When TiMo2Cu (P4mm) is calculated with PBEsol, the volume per atom is 14.5 Å^3/atom. We ran PBEsol on trigonal Nb4W5 (P-3m1, No. 164) and found that its volume per atom is 16.4 Å^3/atom. When orthorhombic Ce2O2Cl5 (Cmmm, No. 65) (-2.25% biaxial strain in the (010) plane) is calculated with MS0, the volume per atom is 26.1 Å^3/atom. When hexagonal arsenic trifluoride (AsF3) (P63, No. 173) (at 4 GPa) is calculated with r2SCAN+D3(BJ), the volume per atom is 13.2 Å^3/atom. We ran PBEsol on cubic strontium hexaboride (SrB6) (Pm-3m, No. 221) and found that its G_VRH is 111.6 GPa, its VRH-averaged elastic modulus E is 268.8 GPa, its elastic modulus C11 is 427.4 GPa, its elastic modulus C12 is 13.69 GPa, its elastic modulus C44 is 71.87 GPa and its Poisson's ratio ν_H in the Hill approximation is 0.204. When CeMg2Si2-type BaPd2As2 (at 3 GPa) is calculated with PET-OMat-S (machine-learned potential), the enthalpy difference with respect to the I4/mmm structure is 12.51 meV per atom. We ran LAK on Ag (Fm-3m) (-1.5% biaxial strain in the (111) plane) (remark: doubtful: the k-mesh, or the interpolation on it, may be too coarse) and found that its volume per atom is 19.0 Å^3/atom. In the lab, unstrained Ag (Fm-3m) shows a volume of 16.87 Å³/atom (diffraction). When monoclinic Fe2Co3Pt4 (C2/m, No. 12) is calculated with SevenNet-0 (machine-learned potential), the G_VRH is 48.79 GPa, the VRH-averaged elastic modulus E is 134.8 GPa, the Poisson's ratio ν_H in the Hill approximation is 0.382, the polycrystalline longitudinal elastic wave velocity v_l is 4.168 km/s, the v_t (polycrystal) is 1.822 km/s and the θ_D from elastic constants is 257.8 K. We ran PBEsol on cubic MnRhAgSn (F-43m, No. 216) and found that its DOS near E_F (about ±0.2 eV) is 0.547 states/eV per atom, its mean magnitude of the group velocity on the Fermi surface is 5.407 10⁵ m/s, its spin polarization around the Fermi energy is -17.69 %, its G_VRH is 23.96 GPa, its VRH-averaged elastic modulus E is 68.16 GPa and its elastic modulus C11 is 148.2 GPa. We ran LAK on RaPtCl6 (R-3m) (+1.5% biaxial strain in the (0001) plane) and found that its optical transition energy (median) is 7.591 eV. When orthorhombic Ta2Nb3Ag (Cmmm, No. 65) is calculated with r2SCAN+rVV10, the ΔH_f is 0.15 eV atom⁻¹. We ran LDA on Na2MnF4 (Fmmm) and found that its maximum local spin moment is 4.019 μ_B. When monoclinic V3TeSe5 (Cm, No. 8) is calculated with r2SCAN+D3(BJ) (remark: doubtful: a missing or small moment may come from starting with too little spin, or none), the DOS near E_F (about ±0.2 eV) is 0.451 states/eV per atom. We ran PET-OMat-S (machine-learned potential) on rhombohedral GdNiPd3In (R3m, No. 160) and found that its volume per atom is 17.6 Å^3/atom. We ran PBEsol on orthorhombic V2MoGe (Ama2, No. 40) (on the lattice of V2MoSi) and found that its reflectance at 589 nm is 61.65 %, its refractive index at a wavelength of 589 nm is 4.354, its 589 nm extinction coefficient is 4.092, its refractive index at a wavelength of 193 nm is 1.668 and its 193 nm extinction coefficient is 2.509. We ran HSE06 on CsCl-type nickel monoaluminide (remark: doubtful: it includes the strain energy of another functional's geometry) and found that its ΔH_f is -0.73 eV atom⁻¹. Experimentally, NiAl (Pm-3m) has a formation enthalpy of -118 kJ/mol. We ran r2SCAN on triclinic Pb2BiSbTe5 (P1, No. 1) and found that its calculated direct band gap is 0.818 eV. We ran HSE06+D3(BJ) on triclinic C4H4AlI3N2 (P-1, No. 2) (on the lattice of C4H4GaI3N2) and found that its calculated direct band gap is 3.196 eV. When triclinic C6H5IN2 (P-1, No. 2) is calculated with LDA (remark: doubtful), the orientationally averaged effective hole mass (harmonic average) is 2.791 m_e. When tetragonal NiAuSn4 (P4/mmm, No. 123) (on the lattice of NiAuIn4) is calculated with PBEsol, the DOS near E_F (about ±0.2 eV) is 0.414 states/eV per atom. We ran r2SCAN+D3(BJ) on triclinic Pb4H6Cl10Si4 (P-1, No. 2) (at 3 GPa) (remark: doubtful) and found that its orientationally averaged effective hole mass (harmonic average) is 0.610 m_e. When Ba4GeBr10 (I4/m) is calculated with HSE06, the ΔH_f is -2.07 eV atom⁻¹. When In2S2Se (R-3m) is calculated with HSE06+D3, the elastic modulus C33 is 30.41 GPa, the elastic modulus C44 is 9.77 GPa and the Poisson's ratio ν_H in the Hill approximation is 0.257. We ran r2SCAN+rVV10 on Sc4GaSeS2 (P2/m) and found that its ΔH_f is -1.74 eV atom⁻¹.